the Hf-Rh-Sn compound HfRhSn [P$\bar{6}$2c] was studied in r2SCAN, where its V/N equals 18.6 Å^3/atom. Within HSE06 with spin-orbit coupling, the cesium gold sulfide CsAu$_3$S$_2$ [C2] is found to have a HSE06 Rashba coefficient α$_R$ at the CBM of 0.59 eV Å, a uniaxial spin fraction at the CB edge (HSE06) of 99 %, a HSE06 overall share of conduction-band-edge spins along a single axis of 95 %, a valley splitting at the valence band maximum (HSE06) of 0.000 meV and an offset of the smallest direct gap above the band gap from the HSE06 hybrid functional with spin-orbit interaction of 0.00 eV. the Ca-Pt-Bi compound CaPtBi [F$\bar{4}$3m] was studied in r2SCAN, where its ρ$_{calc}$ equals 9.58 g cm⁻³, its formation energy with respect to competing phases equals 30 meV atom⁻¹, its atomisation energy per atom equals 4.19 eV atom⁻¹ and its DOS at the Fermi level equals 0.64 per eV per atom. Within PBE, Nb$_4$SnB$_4$S [P$\bar{6}$m2] is found to have a magnetization M of 0.00 μB/atom. Within r2SCAN+rVV10, Bi$_2$Sn$_2$Se$_2$S$_3$ [P$\bar{3}$m1] (orbitals: Bi S Se Sn) is found to have a relative S-p weight at the conduction band edge of the isolated layer of 1 %, a Se s-orbital character of the CBM in the freestanding monolayer of 4 %, a relative Se-p weight at the conduction band edge of the isolated layer of 2 %, a Sn s-orbital character of the CBM in the freestanding monolayer of 0.0 % and a relative Sn-p weight at the conduction band edge of the isolated layer of 37 %. Within r2SCAN, ThMnC [P42/mmc] is found to have a largest atomic magnetic moment of 2.90 μB, a net magnetization of 0.00 T, a modulus of the electron spin polarization P(E$_F$) of 0.0 % and an energy of the lowest non-ferromagnetic order relative to the ferromagnetic state of -124.1 meV per magnetic atom. the sodium lanthanum copper phosphide NaLa$_2$Cu$_3$P$_3$ [P6$_3$/mcm] was studied in r2SCAN, where its magnetization M equals 0.00 μB/atom. Within PBE, the Li-Zr-Co compound LiZrCo$_4$ [F$\bar{4}$3m] is found to have a largest atomic magnetic moment of 1.27 μB, a net magnetization of 0.65 T, a modulus of the electron spin polarization P(E$_F$) of 65 % and an energy of the lowest non-ferromagnetic order relative to the ferromagnetic state of 24 meV per magnetic atom. Within r2SCAN+rVV10, TlCaI3 [Cmcm] is found to have a V/N of 38.9 Å^3/atom. Li$_2$MgSiSe$_4$ [I$\bar{4}$] was studied in DD-r2SCANH with spin-orbit coupling, where its DD-r2SCANH minimum direct gap minus fundamental gap equals 0.00 eV. Within r2SCAN+rVV10, V9O8F2 [R-3m] is found to have a V/N of 10.0 Å^3/atom. Within r2SCAN, PrAu5Zn [I-4m2] (remark: 4f moments left out) is found to have a magnetization M of 0.00 μB/atom. Cs$_2$Si$_2$S$_5$ [C2] was studied in r2SCAN+rVV10, where its magnetization M equals 0.00 μB/atom. Within r2SCAN, the yttrium zirconium oxide Y$_4$Zr$_3$O$_{12}$ [P1] is found to have a V/N of 13.2 Å^3/atom. LaAuSn [F-43m] was studied in r2SCAN, where its magnetization M equals 0.00 μB/atom. Within r2SCAN+rVV10, Ni$_3$SiSe [P2$_1$/m] (remark: the magnetic order is undecided) is found to have a magnetization M of 0.09 μB/atom. Within r2SCAN, CrVBO4 [Pnma] is found to have a V/N of 9.0 Å^3/atom. AlPO$_4$ [P$\bar{4}$2$_1$c] was studied in r2SCAN, where its V/N equals 20.3 Å^3/atom. Experimentally, AlPO4 (P3221) has a volume of 12.88 Å³/atom (298 K, diffraction). BaTiO3 [Amm2] was studied in r2SCANh, where its V/N equals 12.9 Å^3/atom. In experiments on it, the volume is 12.85 Å³/atom (diffraction). Within r2SCAN, Heusler Rh$_2$MnGe [Fm$\bar{3}$m] is found to have a largest atomic magnetic moment of 3.87 μB, a net magnetization of 1.06 T, a modulus of the electron spin polarization P(E$_F$) of 83 % and an energy of the lowest non-ferromagnetic order relative to the ferromagnetic state of 47 meV per magnetic atom. Experiment gives Rh2MnGe (Fm-3m) a net moment of 1.16 μB/atom. the thallium copper tin sulfide Tl$_2$Cu$_2$SnS$_4$ [C222] was studied in HSEsol, where its V/N equals 22.0 Å^3/atom. When Tl2Cu2SnS4 (Ibam) is measured, the volume is 22.58 Å³/atom (175 K, diffraction). Within r2SCAN+rVV10, Rb2Te2 [Pbam] is found to have a V/N of 38.6 Å^3/atom. MoI3 [P63/mcm] was studied in r2SCAN+U, where its V/N equals 41.1 Å^3/atom. Within r2SCAN, BaMg2MoO6 [P-1] is found to have a V/N of 14.7 Å^3/atom.